Computed values

At the r²SCAN level, AcIr2 in Fd-3m shows a bulk modulus of 172 GPa.
At the r²SCAN level, BaAgSi in Immm shows a bulk modulus of 45 GPa.
According to r2SCAN+rVV10, zinc gallium selenide in P-42m has a bulk modulus of 52 GPa. In experiments on ZnGa2Se4 (defect stannite, I-42m), the bulk modulus is 47 GPa (powder, 300 K, high-pressure X-ray diffraction).
According to r²SCAN, Ta4V2N3 in C2/m has a bulk modulus of 271 GPa.
At the r²SCAN level, neodymium oxysulfide in P-3m1 shows a bulk modulus of 115 GPa.
According to r2SCAN+rVV10, half-Heusler LaPtBi in F-43m has a bulk modulus of 89 GPa.
At the r2SCAN+rVV10 level, monoclinic sodium antimony disulfide in C2/c shows a bulk modulus of 30 GPa.
According to r²SCAN, arsenopyrite-type FeSbS has a bulk modulus of 129 GPa.
At the r2SCAN+rVV10 level, Rb2Pb2S3 in C2/c shows a bulk modulus of 19 GPa.
According to PBE, LiIr in P-6m2 has a bulk modulus of 146 GPa.
According to PBE, cryolite (sodium hexafluoroaluminate) has a bulk modulus of 48 GPa.
According to r²SCAN, Mg6Pb2Si in Immm has a bulk modulus of 47 GPa.
According to r²SCAN, AlB2-type manganese diboride has a bulk modulus of 196 GPa. As measured, MnB2 (P6/mmm) has a bulk modulus of 169.9 GPa (powder, X-ray diffraction in a diamond anvil cell).
According to r²SCAN, BaGaSn in P3m1 has a bulk modulus of 40 GPa.
At the r²SCAN level, tetragonal palladium oxide in P42/mmc shows a bulk modulus of 180 GPa.
According to PBE, Mg4PdO5 in R-3m has a bulk modulus of 149 GPa.
According to r²SCAN, BaCu2 in P6/mmm has a bulk modulus of 43 GPa.
According to r2SCAN+rVV10, KBaBi in P63/mmc has a bulk modulus of 23 GPa.
At the r²SCAN level, Mg5RhPt4 in P4/mmm (treated as non-magnetic) shows a bulk modulus of 134 GPa.
According to PBE, TmCoIrB2 in Fdd2 has a bulk modulus of 180 GPa.
According to r²SCAN, YRhPdP2 in I-4m2 has a bulk modulus of 158 GPa.
According to r²SCAN, antifluorite diiridium phosphide has a bulk modulus of 303 GPa. When Ir2P (Fm-3m) is measured, the bulk modulus is 306 GPa (cubic anti-fluorite (CaF2-type), 300 K, synchrotron powder XRD in diamond anvil cell).
According to r²SCAN, CaSc2ZnN in P4/mmm has a bulk modulus of 86 GPa.
According to r²SCAN, Au6BeSi in R-3 (treated as non-magnetic) has a bulk modulus of 119 GPa.